formula  space group  case  functional  remark  result  measured
TiReTe4  #187  -  SCAN  doubtful: it includes the strain energy of another functional's geometry  formation energy -0.2 eV per atom  -
RuNiAg  Fmm2  -  AM05  doubtful: it includes the strain energy of another functional's geometry  formation energy 0.5 eV per atom  -
CdZnTe2  #31  +1% biaxial strain parallel to (001)  PBE  -  energy relative to the unstrained cell 1.367 meV/atom; mean in-plane stress, positive in tension 0.759 GPa  -
Mn2Fe2PdNi11  #38  -  SevenNet-l3i5 (machine-learned potential)  -  lowest optical phonon at the zone centre (negative if imaginary) 107.0 cm⁻¹  -
α-cristobalite SiO2  P41212  -  non-SCC DFTB (tight binding)  -  volume 14 Å³ per atom  volume = 14.11 Å³/atom (10 K, diffraction)
Co2NiSi6  #71  +1% [001] uniaxial strain  PBEsol  -  theoretical band gap 0.0 eV  -
PtRuNi2Si4  Pm  -  MACE-MPA-0 (machine-learned potential)  -  volume 13 Å³ per atom  -
ZrP2S6  #43  -  LAK  doubtful: it includes the strain energy of another functional's geometry  formation energy -0.9 eV per atom  -
hexagonal Ag2O  P-3m1  +4.5% biaxial strain in the (0001) plane  PET-MAD-S 1.6 (machine-learned potential)  -  lowest optical phonon at the zone centre (negative if imaginary) 123.1 cm⁻¹  -
PbSnSSe  Amm2  +1.6% uniaxial strain along [100], other dimensions held  vdW-DF-C09  -  hole mass (harmonic mean over directions) 0.133 m_e; energy relative to the unstrained cell 1.824 meV/atom; uniaxial stress, positive in tension 1.354 GPa  -
KLuAg8Sb4  #12  at 4.5 GPa  r2SCAN  -  density of states within about 0.4 eV of the Fermi level 0.166 states/eV per atom  -
zinc blende silver monoiodide  -  -3% biaxial strain parallel to (001)  PBE  -  volume 36 Å³ per atom  unstrained AgI (F-43m): volume = 34.31 Å³/atom (diffraction)